Calculated properties

When orthorhombic TiCuP (No. 62) is calculated with DFT-r2SCAN, the ΔH$_f$ is -0.79 eV atom⁻¹.

When monoclinic Ba$_2$PdGa$_2$ (No. 12) is calculated with DFT-r2SCAN, the per-atom electron population of the occupied Ba(5p) states is 5.9, the E$_F$-referenced center of mass of the occupied Ba 5p partial DOS is -13.99 eV, the per-atom electron population of the occupied Pd(4d) states is 9.4, the E$_F$-referenced center of mass of the occupied Pd 4d partial DOS is -3.16 eV, the per-atom electron population of the occupied Ga(4s) states is 1.5 and the E$_F$-referenced center of mass of the occupied Ga 4s partial DOS is -5.83 eV.

When rhombohedral Ti$_2$Al$_4$C$_5$ (No. 166) is calculated with DFT-r2SCAN, the C$_{11}$ is 393 GPa, the C$_{12}$ is 148 GPa, the C$_{13}$ is 84.8 GPa, the C$_{33}$ is 382 GPa, the C$_{44}$ is 131 GPa and the C$_{14}$ is 15.4 GPa.

We ran r2SCAN+rVV10 on rhombohedral K$_4$Ac$_3$NpS$_8$ (No. 166) and found that its N$_v$ at 300 K is 2.9e+20 cm⁻³, its ΔE to next VB (same spin) is 0.00 eV and its absolute energy difference between the majority- and minority-spin VBMs is 1.71 eV.

We ran r2SCAN+rVV10 on monoclinic MnIrSe$_4$ (No. 10) and found that its V$_{zz}$(Mn) is 2.20 ×10²¹ V/m², its electric field gradient asymmetry η at the manganese nucleus is 0.50, its abs(C$_Q$) for Mn is 17.5 MHz and its frequency of the uppermost Mn NQR line is 5.03 MHz.

When hexagonal Ti$_6$SiBi$_2$ (No. 189) is calculated with DFT-r2SCAN, the bulk elastic modulus is 107 GPa.

When monoclinic NbRh$_6$Pt$_2$ (No. 12) is calculated with DFT-r2SCAN, the 400–700 nm absorption cross section per volume of a sphere in water in the small-particle limit is 8.2 μm²/μm³ and the 700–1350 nm absorption cross section per volume of a sphere in water in the small-particle limit is 2.1 μm²/μm³.

We ran DFT-r2SCAN on monoclinic Mg$_8$Au$_2$Sn (No. 8) and found that its unscreened free-electron (Drude) plasma energy is 4.79 eV, its smallest principal Drude plasma energy ħω_p is 4.43 eV, its lowest plasmon excitation energy is 11.71 eV, its −Re(ε)/Im(ε) at a wavelength of 633 nm is 0.51, its solar absorptance α$_s$ (opaque) is 28 % and its daylight transmittance of a 10 nm film is 16 %.

When Rb2PuHCl6 (P-1) is calculated with r2SCAN+U, the local magnetic moment on Pu is 4.71 Bohr magnetons.

When orthorhombic Zr$_2$CuC (No. 63) is calculated with DFT-r2SCAN, the C$_{11}$ is 281 GPa, the C$_{12}$ is 97.0 GPa, the C$_{13}$ is 80.1 GPa, the C$_{22}$ is 247 GPa, the C$_{23}$ is 84.7 GPa and the C$_{33}$ is 324 GPa.

We ran DFT-r2SCAN on tetragonal CoNi$_3$Ga$_4$ (No. 139) and found that its C$_{11}$ is 285 GPa, its C$_{12}$ is 78.2 GPa, its C$_{13}$ is 151 GPa, its C$_{33}$ is 219 GPa, its C$_{44}$ is 101 GPa and its C$_{66}$ is 33.4 GPa.

When SnMoF6 (P-1) is calculated with r2SCAN+U, the magnitude of m$_s$(Mo) with SOC is 1.10 Bohr magnetons.

We ran r2SCAN+rVV10 on monoclinic La$_6$AsP$_3$Se$_2$ (No. 12) and found that its ε$_2$ at 0.5 eV excluding the intraband (Drude) term is 1.9, its ε$_2$ at 0.75 eV excluding the intraband (Drude) term is 0.86, its ε$_2$ at 1 eV excluding the intraband (Drude) term is 0.63, its ε$_2$ at 1.25 eV excluding the intraband (Drude) term is 0.51, its ε$_2$ at 1.5 eV excluding the intraband (Drude) term is 0.61 and its ε$_2$ at 2 eV excluding the intraband (Drude) term is 3.5.

We ran DFT-r2SCAN on rhombohedral Ni$_3$Co$_3$Te$_8$ (No. 166) and found that its real part ε$_1$ of the complex permittivity for 633 nm light is 0.59 and its ε″(633 nm) is 19.

When monoclinic PdV$_2$Se$_6$ (No. 12) is calculated with r2SCAN+rVV10, the avg. Bader charge (Pd) is 0.13 e, the avg. Bader charge (V) is 1.39 e and the avg. Bader charge (Se) is -0.49 e.

When ω-Zr (P6/mmm) is calculated with DFT-r2SCAN, the average volume per atom is 23.1 A^3/atom. Experiment gives Zr (Im-3m) a volume of 23.72 Å³/atom (diffraction).

We ran DFT-r2SCAN on monoclinic Mg$_2$Mn$_3$CrS$_8$ (No. 12) and found that its density of states at the Fermi level is 0.19 per eV per atom.

We ran DFT-r2SCAN on tetragonal Ca$_2$RhAu (No. 123) and found that its 400–700 nm absorption cross section per volume of a sphere in water in the small-particle limit is 33 μm²/μm³ and its 700–1350 nm absorption cross section per volume of a sphere in water in the small-particle limit is 4.1 μm²/μm³.

We ran DFT-r2SCAN on VMoB (Pnma) and found that its real part ε$_1$ of the complex permittivity for 633 nm light is 3.2 and its ε″(633 nm) is 27.

When monoclinic Ba$_2$BiGa$_{11}$O$_{20}$ (No. 8) is calculated with DFT-r2SCAN, the dE_g/dP is 59.5 meV/GPa, the computed derivative of the band gap with respect to ln V is -5.79 eV, the computed volume deformation potential of the minimum direct band gap is -6.03 eV and the bulk modulus (K) is 97.4 GPa.

When orthorhombic CsK$_2$GaBr$_4$ (No. 63) is calculated with r2SCAN+rVV10, the nearest-neighbour Ga–Br distance is 2.83 Å, the nearest-neighbour K–Br distance is 3.20 Å and the nearest-neighbour Cs–Br distance is 3.57 Å.

We ran DFT-r2SCAN on Sr2Al2Si (C2/m) and found that its mean Bader atomic volume of strontium is 21.8 Å^3, its mean Bader atomic volume of aluminum is 26.9 Å^3 and its mean Bader atomic volume of silicon is 39.7 Å^3.

We ran DFT-r2SCAN on BaSm2CuO5 (Pnma) and found that its nearest-neighbour Cu–O distance is 1.98 Å, its nearest-neighbour Sm–O distance is 2.35 Å and its nearest-neighbour Ba–O distance is 2.59 Å.

We ran DFT-r2SCAN on rhombohedral ordered Sr$_{0.75}$Ca$_{0.25}$Si$_2$ (No. 155) and found that its density of states at the Fermi level is 0.15 per eV per atom.